Calculated properties

When Mo (Im3̄m, no. 229) (pressurized to 6 GPa) is calculated with LAK, the atomic volume is 16.0 Å³/atom. When Mo (Im-3m) at ambient pressure is measured, the volume is 15.58 Å³/atom (diffraction).
When CaZnPI (R3m, no. 160) is calculated with DFT-r2SCAN (remark: doubtful: it includes the strain energy of another functional's geometry), the heat of formation is -1.12 eV per atom.
We ran DFT-PBEsol on V₁₃Co₃ (P4/mmm, no. 123) and found that its DOS near EF (about ±0.4 eV) is 1.081 states/eV per atom.
When HfZrCSe (R3m, no. 160) (+1.2% isotropic strain within the (0001) plane) is calculated with DFT-PBEsol, the lattice parameter a is 3.475 Å, the lattice constant c is 18.55 Å, the crystal density is 9.262 g/cm³, the mean nearest-neighbour distance is 2.423 Å, the d_min(Se–first shell) is 2.772 Å and the longest Se–X distance (X = first-shell neighbor) is 2.807 Å.
We ran PBE+D3(BJ) on Ga₂AlAs₃ (P3m1, no. 156) (using the Ga₂AlP₃ cell parameters) and found that its electron effective mass is 0.33 m_0.
When Sc4Ir7Co (C2/m) is calculated with DFT-PBEsol, the DOS near EF (about ±0.4 eV) is 0.837 states/eV per atom.
When Ga₂PSb (R3m, no. 160) (using the Ga₂AsSb cell parameters) is calculated with DFT-PBEsol, the mean nearest-neighbour distance is 2.473 Å and the average nearest-neighbor distance at the 4-coordinate P site is 2.479 Å.
When RbKPtI₆ (F4̄3m, no. 216) is calculated with DFT-PBEsol, the lattice parameter a is 11.10 Å, the crystal density is 5.247 g/cm³, the mean nearest-neighbour distance is 2.948 Å, the d_min(K–first shell) is 3.927 Å and the longest K–X distance (X = first-shell neighbor) is 3.927 Å.
We ran DFT-PBE on NbMoN₂ (P6̄m2, no. 187) (-1% isotropic strain within the (0001) plane) and found that its DOS near EF (about ±0.2 eV) is 0.487 states/eV per atom, its mean Fermi velocity ⟨vF⟩ is 3.727 10⁵ m/s, its E(ε) − E(0) is 4.304 meV/atom and its mean in-plane stress (negative in compression) is -6.693 GPa.
We ran DFT-PBE on YZnIn (Imma) (+3% uniaxial strain along [010], other dimensions held) and found that its DOS near EF (about ±0.2 eV) is 0.814 states/eV per atom, its E(ε) − E(0) is 5.270 meV/atom and its uniaxial stress σ (positive in tension) is 2.970 GPa.
When Si₂GeSn (Pmm2, no. 25) (-0.8% isotropic strain within the (001) plane) is calculated with DFT-PBE, the longest Ge–X distance (X = first-shell neighbor) is 2.623 Å and the lattice strain perpendicular to the (001) planes is 0.609 %.
When WN (P6₃mc, no. 186) is calculated with DFT-PBEsol, the DOS near EF (about ±0.2 eV) is 0.671 states/eV per atom and the mean Fermi velocity ⟨vF⟩ is 3.996 10⁵ m/s.